Computed values

In experiments on unstrained Zr0.5Ti0.5O2 (alloy, Pbcn), the band gap is 3.65 eV (diffuse reflectance at room temperature). GW (G0W0@PBE) gives ordered Zr₀.₅Ti₀.₅O₂ in Pc, monoclinic (-3.6% isotropic strain within the (010) plane) a calculated E_g (direct) of 4.434 eV.
GGA-PBE gives cubic Hf3N4 in I-43d (-1% biaxial strain in the (111) plane) (remark: doubtful) a ΔE vs. the undeformed cell of 3.005 meV/atom.
PW91 predicts that GaBP₂ in P4̄m2, tetragonal has a direction-averaged hole mass m_h (harmonic mean) of 0.245 mₑ.
HSE predicts that K₂LiVS₄ in Fddd, orthorhombic has a calculated E_g (direct) of 2.572 eV.
rigid-ion Morse (force field) gives CaZnO₂ in R3̄m, rhombohedral a mean atomic volume of 11 Å3/atom.
MACE-MPA-0 (machine-learned potential) predicts that ordered Si₁.₅Ge₀.₅C in P3m1, trigonal has a frequency of the lowest Γ-point optical mode (negative values denote imaginary frequencies) of 40.99 1/cm.
revPBE+D3 predicts that ordered Cd₀.₅Zn₀.₅O in P4̄m2, tetragonal has a mean atomic volume of 15 Å3/atom.
LDA gives IrCo2Ni in P3m1 a near-Fermi-level density of states (DOS, window half-width ≈ 0.2 eV) of 1.381 states/eV per atom, a Fermi-surface average of v_F of 2.448 10⁵ m/s, a spin polarisation near the Fermi level of -16.47 % and a largest on-site spin moment of 1.728 Bohr magnetons.